DFT results

We ran r2SCAN+rVV10 on PdIr2S4 (P21/c) and found that its formation energy per atom is -0.49 eV/atom.
When RuV2O5 (P21/c) is calculated with hybrid DFT (HSE06), the formation energy per atom is -2.14 eV/atom.
We ran DFT (r2SCAN) on La₂Ca₂O₅ (P-1) and found that its formation energy per atom is -3.42 eV/atom.
When CrSiTeO₇ (P1) is calculated with r2SCAN+rVV10, the formation energy per atom is -1.95 eV/atom.
We ran r2SCAN+rVV10 on SnZnSbAs (R3m) and found that its formation energy per atom is -0.08 eV/atom.
We ran r2SCAN+rVV10 on SnTa₄As₅ (Cm) and found that its formation energy per atom is -0.47 eV/atom.
When RuSnBaO₅ (Pbam) is calculated with hybrid DFT (HSE06), the formation energy per atom is -1.77 eV/atom.
When W4Fe2Ge (Cmmm) is calculated with DFT (r2SCAN), the formation energy per atom is 0.11 eV/atom.
When LaYCrO6 (P-1) is calculated with DFT (r2SCAN), the formation energy per atom is -3.02 eV/atom.
We ran r2SCAN+U on potassium ferrite (Pna2₁) and found that its formation energy per atom is -1.79 eV/atom. In the lab, KFeO2 (Pbca) shows a formation enthalpy of -691 kJ/mol, or -1.79 eV/atom (298 K, thermochemical tables).
When ZnBa₂Sb₂ (Ibam) is calculated with r2SCANh, the formation energy per atom is -1.13 eV/atom.
When NiTi2Te5 (Cmcm) is calculated with r2SCAN+rVV10, the formation energy per atom is -0.65 eV/atom.